Computed values

[HSE06+D3] C10H12N2O8Te2 in P-1: computed smallest direct gap = 4.302 eV
[SevenNet-0 (machine-learned potential)] Ag7 Bi3 in C2/m: shear modulus (Hill average) = 4.28 GPa, Young's modulus (Hill average) = 12.48 GPa, Poisson's ratio (Hill average) = 0.459, longitudinal speed of sound in a polycrystal = 2.341 km/s, transverse speed of sound in a polycrystal = 0.646 km/s, elastic Debye temperature = 77.86 K
[DFT (PBEsol)] B1 aluminum nitride, uniaxial strain ε = -1% along [110]: volume = 8.2 Å³ per atom [observed: unstrained AlN (P63mc): volume 10.43 Å³/atom (diffraction)]
[DFT (PBEsol)] Al1 Co1 Sc2 in P4/mmm: volume = 16.9 Å³ per atom
[DFT (PBEsol)] CoCrS2Br2, sheet, -1% uniaxial strain along a shortest lattice vector: lattice constant a = 3.375 Å, lattice constant b = 9.017 Å, mean distance to the nearest neighbour = 2.311 Å, height between the outermost atoms = 5.776 Å, shortest distance from S to its first shell of neighbours = 2.207 Å, longest distance from S to its first shell of neighbours = 2.395 Å
[DFT (PBEsol)] Co1 K2 Pd2 S4 in Fmmm, opposite spins on successive (010) layers: net magnetic moment = 0.00 μB per atom
[DFT (PBEsol)] Ge4 Mn1 Rh2 in P4/mmm: density of states within about 0.4 eV of the Fermi level = 0.567 states/eV per atom, highest zone-centre vibration of the computed cell = 246.5 cm⁻¹
[DFT (PBEsol)] C2 Mn3 Zn1 in P6_3/mmc, NSP calculation: computed band gap = 0.00 eV
[DFT-LDA] Al2 O5 Zr1 in Cmcm: hole mass (harmonic mean over directions) = 1.136 m_e
[DFT (PBEsol)] Cu2 S5 Sc2 in P4_2/m (remark: without LO-TO splitting): highest zone-center phonon frequency = 348 cm⁻¹
[WC] americium dioxide in I4_1/amd: largest spin moment on one atom = 4.956 μB
[SCC-DFTB+LJ (tight binding)] C28H20N2O4 in C2/c: computed smallest direct gap = 1.549 eV
[r2SCAN meta-GGA] Cd2 Ga1 Li1 S1 Se3 in Cm, Cm-type order, 67% pairs of dissimilar atoms: volume = 25.3 Å³ per atom
[DFT (PBEsol)] cadmium sulphide in P3m1 (remark: doubtful): mean electronic relative permittivity = 6.481, long-wavelength refractive index (mean over directions) = 2.546 [observed: CdS (P63mc): refractive index 2.34 (low-intensity index); CdS (wurtzite, P63mc): electronic permittivity 5.2 (averaged)]
[r2SCAN+rVV10] eriochalcite (H4CuO2Cl2), 2.5 GPa: net magnetic moment = 0.11 μB per atom
[r2SCAN+D4] CH7N7O4 in Pc: computed smallest direct gap = 2.705 eV